Calculated properties

r2SCAN+rVV10 gives VAgRb2Se4 (Fddd) an E_f of -1.0 eV atom⁻¹.

r2SCAN predicts that YRh3Ga2 (Imma) has a magnetization M of 0.0 μB/atom.

r2SCAN+U predicts that Li2MnTiO4 (I-4m2) has a calculated density of 3.91 g cm⁻³ and an energy above the convex hull of competing phases of 57 meV atom⁻¹.

HSE06 predicts that SbN (Pnma) has a calculated VBM–CBM gap of 1.7 eV.

r2SCAN gives Zr3Pd3Ga2Te (P3m1) an E_f of -0.8 eV atom⁻¹.

r2SCAN+rVV10 predicts that Ba3As2O (P4mm) has a magnetization M of 0.0 μB/atom.

r2SCAN+U gives FeO (C2/c) a calculated minimum direct band gap of 1.57 eV.

HSE06 predicts that Au2HgS2 (C2/m) has a calculated VBM–CBM gap of 2.1 eV.

PBE gives TaMnCa2O6 (P21/c) a calculated density of 5.76 g cm⁻³, an energy above the convex hull of competing phases of 16 meV atom⁻¹, an atomisation energy per atom of 6.16 eV atom⁻¹ and a total DOS at the Fermi energy of 0.14 per eV per atom. Measurements on CaMn0.5Ta0.5O3 (alloy, orthorhombic perovskite, Pnma) find a density of 5.811 g/cm³ (X-ray density).

r2SCAN predicts that Sn3Ru5Mg2 (P63/mmc) has a calculated density of 9.26 g cm⁻³, an energy above the convex hull of competing phases of 126 meV atom⁻¹, an atomisation energy per atom of 4.50 eV atom⁻¹ and a total DOS at the Fermi energy of 0.75 per eV per atom.

r2SCAN+U predicts that VCaLiO4 (Cmcm) has a calculated density of 3.02 g cm⁻³ and an energy above the convex hull of competing phases of 2 meV atom⁻¹.

r2SCAN+rVV10 predicts that Cu2TeSe (P21) has a calculated density of 6.61 g cm⁻³, an energy above the convex hull of competing phases of 83 meV atom⁻¹, an atomisation energy per atom of 3.42 eV atom⁻¹ and a total DOS at the Fermi energy of 0.08 per eV per atom.

r2SCAN linear response gives Li2Mn3Te4 (I-42m) (transition: Néel) a molecular-field Néel point from a linear-response calculation of 793 K, a Weiss constant θ from linear-response J_ij of -1045 K and an energy width of the spin-wave dispersion from a linear-response (LR) calculation of 139 meV.

r2SCAN+rVV10 gives LiCsCl2 (P4/nmm) a calculated density of 3.16 g cm⁻³, an energy above the convex hull of competing phases of 3 meV atom⁻¹ and an atomisation energy per atom of 3.49 eV atom⁻¹.

HSE06, on r2SCAN+rVV10's cells predicts that Au2Cs3N3 (P-3m1) has a dE_g/dP (HSE06) of 7.4 meV per GPa.

r2SCAN+U gives Co2As2O7 (P-31m) an average volume per atom of 14 Å3/atom. In experiments on Co2As2O7 (P-1), the volume is 11.81 Å³/atom (295 K, diffraction).